Computed values

monoclinic LiTiP2O7 [P21] | hybrid DFT (HSE06) (remark: doubtful) | theoretical max. energy gap near EF: 3.178 eV
trigonal RbMgBiCl6 [P312], neutral interstitial Li, 27-atom cell | M08-SO (remark: doubtful) | theoretical max. energy gap near EF: 4.209 eV
rhombohedral LaSAt [R-3m], substitutional Cl on the S site, 1 in 8 | DSH | theoretical max. energy gap near EF: 2.776 eV | net spin magnetisation per cell: 1 μ_B | largest on-site spin moment: 0.061 μ_B
tetragonal MgAg2SnTe4 [I-4], substitutional Cu on the Ag site (site 2 of 2), 1 in 8 | BLYP (remark: doubtful) | theoretical max. energy gap near EF: 0.616 eV
tetragonal scheelite BiVO4 | DFT (PBEsol) | theoretical max. energy gap near EF: 2.092 eV | theoretical energy gap between occupied and unoccupied states: 2.092 eV
monoclinic In4GaAlAs6 [Pm], neutral interstitial H, 24-atom cell | hybrid DFT (HSE06) | theoretical max. energy gap near EF: 0.425 eV | theoretical energy gap between occupied and unoccupied states: 0.000 eV
orthorhombic Rb2SnTe5 [Fmmm], substitutional Sb on the Te site (6-fold site), 1 in 20 | HSE12 | theoretical max. energy gap near EF: 0.940 eV | theoretical energy gap between occupied and unoccupied states: 0.940 eV | net spin magnetisation per cell: 1 μ_B | largest on-site spin moment: 0.463 μ_B
tetragonal LiO [P42/mnm], substitutional Na on the Li site, 1 in 16 | LMBJ | theoretical max. energy gap near EF: 7.019 eV | theoretical energy gap between occupied and unoccupied states: 7.019 eV [expt.: undoped LiO (P63/mmc): optical gap 3.0 eV (powder, 295 K, UV/Vis diffuse reflectance)]
monoclinic In2Sn3S7 [P21/m] | hybrid DFT (HSE06) | theoretical max. energy gap near EF: 1.020 eV | theoretical energy gap between occupied and unoccupied states: 1.020 eV
ZnWO4 [P2/c], Cu substituting for W, 1 in 4 | hybrid DFT (HSE06) | theoretical max. energy gap near EF: 1.743 eV | theoretical energy gap between occupied and unoccupied states: 1.360 eV | net spin magnetisation per cell: 3 μ_B | largest on-site spin moment: 0.976 μ_B
delafossite AgInO2 [R-3m], Sb substituting for In, 1 in 7 | r²SCAN+rVV10 | theoretical max. energy gap near EF: 0.371 eV | theoretical energy gap between occupied and unoccupied states: 0.371 eV [expt.: AgInO2 (R-3m): optical gap 2.1 eV (from a Tauc plot, at an unstated temperature, by diffuse reflectance, on a powder)]
cryolite (Na3AlF6), neutral vacancy on the F sublattice (site 3 of 3), 40-atom cell | DD-r²SCANH | theoretical max. energy gap near EF: 7.973 eV | theoretical energy gap between occupied and unoccupied states: 4.794 eV | net spin magnetisation per cell: 1 μ_B | largest on-site spin moment: 0.056 μ_B
orthorhombic SrLaAgSSe2 [Cmcm], substitutional I on the Se site, 1 in 12 | DFT (PBEsol) | theoretical max. energy gap near EF: 1.480 eV | theoretical energy gap between occupied and unoccupied states: 0.000 eV
hexagonal W2MoSe2Te4 [P-6m2] | hybrid DFT (HSE06) | theoretical max. energy gap near EF: 0.374 eV | theoretical energy gap between occupied and unoccupied states: 0.374 eV
monoclinic SO3 [P21/c], substitutional Cu on the S site, 1 in 8 | r²SCAN+rVV10 | theoretical max. energy gap near EF: 3.715 eV | theoretical energy gap between occupied and unoccupied states: 0.231 eV
rhombohedral LaScBi2O6 [R3], substitutional Cd on the Bi site (site 2 of 2), 1 in 6 | N12-SX | theoretical max. energy gap near EF: 2.452 eV | theoretical energy gap between occupied and unoccupied states: 0.940 eV | net spin magnetisation per cell: 1 μ_B | largest on-site spin moment: 0.179 μ_B
Ruddlesden–Popper Sr3Ti2O7, substitutional Ag on the Sr site (12-fold site), 1 in 6 | hybrid DFT (HSE06) | theoretical max. energy gap near EF: 2.008 eV | theoretical energy gap between occupied and unoccupied states: 0.543 eV | net spin magnetisation per cell: 1 μ_B | largest on-site spin moment: 0.576 μ_B [expt.: undoped Sr3Ti2O7 (layered perovskite, I4/mmm): band gap 3.2 eV]
orthorhombic Hf2TiVO8 [Pmmm], neutral vacancy on the O sublattice (next to 2 Hf and 1 V), 36-atom cell | hybrid DFT (HSE06) (remark: doubtful: the result may owe much to the strain of another method's geometry) | theoretical max. energy gap near EF: 0.472 eV | theoretical energy gap between occupied and unoccupied states: 0.472 eV
quadruple perovskite CaCu3Mn4O12, substitutional Fe on the Mn site, 12.5% Fe | LC-ωPBE (remark: doubtful) | theoretical max. energy gap near EF: 1.397 eV | theoretical energy gap between occupied and unoccupied states: 0.000 eV | net spin magnetisation per cell: 19 μ_B | largest on-site spin moment: 3.719 μ_B
monoclinic MgZnGa4O8 [C2/m], substitutional Cd on the Ga site (4-fold site), 1 in 8 | BLYP+D3(BJ) | theoretical max. energy gap near EF: 1.599 eV | theoretical energy gap between occupied and unoccupied states: 0.000 eV [expt.: undoped Zn0.5Mg0.5Ga2O4 (alloy, spinel, Fd-3m): optical gap 4.75 eV (single crystal, 298 K, direct, from α² extrapolation, optical absorption)]
trigonal RbFeGaF6 [P312], neutral interstitial Rb, 27-atom cell | CAM-B3LYP (remark: doubtful: the moment doesn't fit the electron count, so bands are partly filled on this k-mesh) | theoretical max. energy gap near EF: 4.642 eV | theoretical energy gap between occupied and unoccupied states: 0.000 eV | net spin magnetisation per cell: 11.25 μ_B | largest on-site spin moment: 3.625 μ_B
2H-AlN, substitutional Ni on the Al site, 1 in 36 | r²SCAN+rVV10 (remark: doubtful) | theoretical max. energy gap near EF: 2.653 eV [expt.: undoped AlN (P63mc): band gap 6.23 eV (300 K)]
Ba2InO3Br [P4/nmm], neutral O vacancy (next to 1 In), 28-atom cell | DD-RSH-CAM | theoretical max. energy gap near EF: 1.985 eV | theoretical energy gap between occupied and unoccupied states: 1.985 eV
SrO2 [Cmcm], Ba substituting for Sr, 25% Ba | DFT (LDA) (remark: doubtful: it relaxed to a cell whose proportions differ from the given one's by over 8%) | theoretical max. energy gap near EF: 2.399 eV | theoretical energy gap between occupied and unoccupied states: 2.399 eV